Calculated properties

VWMoRu [F-43m, No. 216] was studied in DFT (r2SCAN), where its volume equals 15 Å³/atom. Within DFT (r2SCAN), Nd2B8O15 [P2/c, No. 13] is found to have a volume of 9 Å³/atom. MgZr2Ir3 [P4/mmm, No. 123] was studied in DFT (r2SCAN), where its volume equals 17 Å³/atom. In the lab, FeAs2 (Pnnm) shows a volume of 15.24 Å³/atom (diffraction). löllingite (FeAs2) was studied in DFT (r2SCAN), where its volume equals 15 Å³/atom. K2LiCeCl6 [P21/c] was studied in r²SCAN+U, where its volume equals 28 Å³/atom. Mg2IrZn [Pmmn, No. 59] was studied in DFT (r2SCAN), where its volume equals 16 Å³/atom. YMg4Cu [Cmmm, No. 65] was studied in DFT (r2SCAN), where its volume equals 22 Å³/atom. Within DFT (r2SCAN), Bi5TiNbWO15 [C2, No. 5] is found to have a volume of 14 Å³/atom. RbLi4Cu3F12 [Im-3, No. 204] was studied in DFT (r2SCAN), where its volume equals 11 Å³/atom. Na2Sr3CeO6 [C2/m, No. 12] was studied in DFT (r2SCAN), where its volume equals 16 Å³/atom. Within r²SCAN+rVV10, SrPtH2Cl8 [P-1, No. 2] is found to have a volume of 24 Å³/atom. Fe2NbSe3 [P21/m] was studied in r²SCAN+rVV10, where its volume equals 20 Å³/atom. Within DFT (r2SCAN), Y5Co2Al [I4/mcm] is found to have a volume of 25 Å³/atom. Measurements on Cs2CdI4 (P21/m) find a volume of 48.66 Å³/atom (295 K, diffraction). alpha-Cs2CdI4 [P21/m, No. 11] was studied in r²SCAN+rVV10, where its volume equals 47 Å³/atom. Within r²SCAN+rVV10, RbAg2VS4 [Ama2, No. 40] is found to have a volume of 25 Å³/atom. Fr2NaSb [P63/mmc, No. 194] was studied in r²SCAN+rVV10, where its volume equals 47 Å³/atom.